First-principles data

| Formula | Symmetry | Case | Method | Remark | Result | expt. |
|---|---|---|---|---|---|---|
| BaAu3Ag2 | P6/mmm | - | GGA-PBEsol | - | volume per atom 21.3 Å³/atom | - |
| cubic AuPbSb | F-43m | - | PET-OMat-S (machine-learned potential) | - | enthalpy of formation -0.08 eV/atom | - |
| hexagonal B₄WY | P6/mmm | - | GGA-PBEsol | - | volume per atom 9.9 Å³/atom | - |
| hexagonal Al₄Ge₂Sc₃ | P-62m | - | AM05 | - | enthalpy of formation -0.54 eV/atom | - |
| tetragonal As₃Hf₂Sn | P-4m2 | - | SevenNet-0 (machine-learned potential) | - | K_0 111 GPa | - |
| CsGaSe2 | C2/c | - | r2SCAN+D3(BJ)-ATM | - | reciprocal of the direction-averaged inverse hole effective mass 1.540 m₀ | - |
| orthorhombic tungsten trioxide | Pbcn | at 9 GPa | M08-SO | - | calculated direct gap E_g,dir 6.033 eV | WO3 (P21/c) at ambient pressure: smallest direct gap = 3.5 eV (direct optical gap, photoelectrochemical) |
| orthorhombic ordered Cd₀.₅Zn₀.₅S | Pmn2₁ | - | vdW-DF3-opt1 | - | enthalpy of formation -0.79 eV/atom | - |
| rhombohedral AlBGa₂N₄ | R3m | - | rMS-RPBEl | - | enthalpy of formation -0.51 eV/atom | - |
| rhombohedral InSe₂SnZn₃ | R-3m | - | GGA-PBEsol | - | density of states within about 0.2 eV of the Fermi energy 0.208 states/eV per atom; G_VRH 25.11 GPa; modulus of elasticity (Hill average) 66.20 GPa; elastic constant C11 87.19 GPa; elastic constant C12 40.63 GPa; elastic constant C13 35.71 GPa | - |
| orthorhombic LaMg₂Pd₂Si₄Y | C222 | - | vdW-DF3-opt2 | - | volume per atom 18.5 Å³/atom | - |
| orthorhombic In₆NP₅ | Pmm2 | - | PET-OMat-S (machine-learned potential) | - | volume per atom 24.4 Å³/atom | - |
| orthorhombic BaInMgPt₂ | F222 | - | GGA-PBEsol | doubtful: the k-mesh, or the interpolation on it, may be too coarse | cell parameter a 6.177 angstrom; b-axis length 6.190 angstrom | - |
| Sc4LiCu | Cmmm | - | HSE06 | - | density of states within about 0.2 eV of the Fermi energy 0.723 states/eV per atom; near-E_F spin polarization 21.38 %; largest local magnetic moment (spin contribution) 0.417 μB | - |
| trigonal Al₃N₂Sb | P3m1 | on the lattice of Al3N2As | r²SCAN | - | density of states within about 0.2 eV of the Fermi energy 0.361 states/eV per atom | - |
| tetragonal Cs₃HIRbTe | I4mm | - | GGA-PBEsol | - | enthalpy of formation -0.96 eV/atom | - |
| orthorhombic GaLi₂ | Cmcm | -1% uniaxial strain along [010] | r²SCAN | - | cell parameter a 4.525 angstrom; b-axis length 9.288 angstrom; lattice constant c 4.327 angstrom; mass density 3.053 g cm⁻³; mean NN distance 2.630 angstrom; shortest bond length from Ga to its first coordination sphere 2.587 angstrom | GaLi2 (Cmcm): a = 4.562, b = 9.542, c = 4.364 Å (X-ray diffraction, on the paper's own axes) |
| trigonal SSeZr | P3m1 | +3% biaxial strain in the (0001) plane, other dimensions held | rev-vdW-DF2 | - | energy relative to the unstrained structure 18.10 meV atom⁻¹; half-trace of the in-plane stress tensor (compression negative) 3.861 GPa | - |
| tetragonal ordered Zr₀.₅Ti₀.₅MoSi | P4mm | - | GGA-PBEsol | without LO-TO splitting | top zone-centre optical mode 397 cm^-1 | - |
| orthorhombic AlB₄Mo | Immm | - | LDA | doubtful: it includes the strain energy of another functional's geometry | enthalpy of formation -0.25 eV/atom | - |
| tetragonal Cd₂GeSc | P4/mmm | - | MS0 | doubtful | Fermi velocity averaged over the Fermi surface 7.605 10⁵ m/s | - |
| rhombohedral As₂Na₄Zn | R-3m | -0.8% biaxial strain in the (0001) plane | PET-MAD-S 1.6 (machine-learned potential) | - | energy relative to the unstrained structure 0.528 meV atom⁻¹; half-trace of the in-plane stress tensor (compression negative) -0.386 GPa | - |
| CuPt-ordered In₀.₅Al₀.₅P | - | +2% uniaxial strain along [0001] | PBEsol0 | - | calculated direct gap E_g,dir 2.799 eV | In0.5Al0.5P (alloy, F-43m): smallest direct gap = 2.69 eV (film, 5 K) |
| monoclinic lanthanum hafnate | C2/m | - | r2SCAN+D3(BJ)-ATM | - | CBM effective mass 0.52 m₀ | - |